the cesium silver gallium chloride Cs₂AgGaCl₆ [P3̄m1] was studied in PBE+D3(BJ) (remark: doubtful), where its harmonic mean of the directional hole effective masses equals 4.767 mₑ.
epsilon-indium monoselenide was studied in HSE06@PBE, where its computed lowest direct bandgap equals 0.929 eV. Experimentally, it has a band gap of 1.31 eV (4 K, near-band-edge photoluminescence peak).
the indium gallium aluminum phosphide In₂GaAlP₄ [Pmm2] was studied in PBE, where its volume per atom equals 23.5 Å3/atom.
magnesium germanium nitride (MgGeN₂) [R3̄m] was studied in PBEsol, where its volume per atom equals 9.5 Å3/atom.
The (101̄0) face of delafossite PdCoO₂ [R3̄m] (5.8 Å thin film) was studied in PW91, where its workfunction equals 4.88 eV. Experiment gives PdCoO2 (R-3m) a work function of 7.8 eV (single crystal, (0001) face, scanning tunnelling microscopy).
A La dopant on an Y site in intermetallic YCu [Pm3̄m] (6.25% La doping) was studied in PBEsol, where its unit cell dimension a equals 3.433 Å, its mean dopant–neighbour distance over the 8 closest atoms equals 3.040 Å and its ΔV/V (per-atom volumes) equals 0.821 %.
Within LDA, the (112̄0) face of intermetallic AgAl [R3̄m] (10.4 Å thin film) is found to have a surface formation energy of 1.11 J/m².
Within PBEsol, a neutral missing O atom (site 6 of 6) in ordered Al₁.₅Ga₀.₅O₃ [Cm] (pure-element reservoirs, 30-atom supercell) is found to have a defect formation energy of 6.48 eV.
Within PBE, a sheet of HfSSe [P-3m1] (3 layers) is found to have a computed bandgap of 0.70 eV.
Within PBEsol+D3, the (100) face of rutile tin dioxide [P4₂/mnm] (11.9 Å thin film) is found to have a computed bandgap of 1.30 eV. When bulk SnO2 (rutile, P42/mnm) is measured, the band gap is 3.62 eV (298 K).
Within r2SCAN, ordered Cd₀.₅Hg₀.₅Te [P3m1] (remark: doubtful: it includes the strain energy of another functional's geometry) is found to have a heat of formation of -0.39 eV/atom.
The (010) face of intermetallic MgCuAl₂ [Cmcm] (13.8 Å thin film) was studied in PBEsol, where its surface formation energy equals 1.20 J/m².
The neutral Ca self-interstitial in lithium calcium antimonide LiCaSb [P4/nmm] (+1% biaxial epitaxial strain on (001) (ordered-phase indexing), 24-atom simulation cell, elemental phases as reference) was studied in MACE-MPA-0 (machine-learned potential), where its defect formation energy equals 2.28 eV.
Within PET-OMat-S (machine-learned potential), the (100) face of palladium nickel germanide PdNiGe₂ [Pmn2₁] (3.6 Å thin film) is found to have a surface formation energy of 0.92 J/m².
Within PET-OMat-S (machine-learned potential), Zn₃Cd₂S₄Te [Imm2] is found to have a Hill-averaged shear modulus G_H of 22.29 GPa, an isotropic Young's modulus in the Voigt–Reuss–Hill (VRH) scheme of 59.00 GPa, a highest zone-center phonon frequency of the computed cell of 290.7 cm^-1 and a mixing enthalpy with respect to I4̄m2 Zn₅S₄Te and I4̄m2 Cd₅S₄Te of 13.90 meV atom⁻¹.
Mg3ZnO4 [P-43m] was studied in PBE, where its density ρ equals 3.429 g cm⁻³, its ⟨d_NN⟩ equals 1.993 Å, its unit cell dimension a equals 4.610 Å, its mean bond length at the Zn site for 4-fold coordination equals 2.015 Å and its mean bond length at the Mg site for 4-fold coordination equals 1.990 Å.
S substituting for P (site 1 of 3) in NaGe3P3 [Pmc21] (1 in 12) was studied in PBEsol (remark: doubtful: it includes the strain energy of another functional's geometry), where its ΔE_sub equals 0.35 eV.
A two-dimensional crystal of WMoS₂Te₂ [Cm] (layer number N = 1) was studied in r²SCAN+D3(BJ), where its heat of formation equals -0.51 eV/atom.
Within PBEsol+D3(BJ), Hg substituting for Ga in beta-GaS [P63/mmc] (25% Hg) (remark: doubtful) is found to have a net spin magnetization integrated over the cell of 0.165 μ_B and a largest atomic spin magnetic moment of 0.091 μ_B.
A neutral H interstitial in Li3Ag [Fm-3m] (32-atom cell, Ag-rich) was studied in PET-OMAD-S (machine-learned potential), where its defect formation energy equals -0.23 eV.
Within PBE+D3(BJ), a neutral Ga antisite on the Te site in In₃GaTeSe₃ [P3m1] (supercell size: 32 atoms) is found to have an average outward displacement of the defect's nearest neighbors of -0.346 Å and a largest atomic shift in the host crystal of 0.358 Å.
A neutral missing Nb atom in fluorite-type niobium dihydride (48-atom simulation cell, Nb-rich chemical potentials) was studied in TPSS (remark: doubtful: it includes the strain energy of another functional's geometry), where its defect formation energy equals 1.55 eV.
the nickel tin bismuth antimonide Ni₆Sn₂BiSb [Pmm2] was studied in PBEsol, where its volume per atom equals 15.5 Å3/atom.
SrIn₂SbP [P6₃mc] was studied in HSE06@PBE (remark: doubtful: the gap is so narrow that the bands may be crossed or inverted), where its computed bandgap equals 0.11 eV.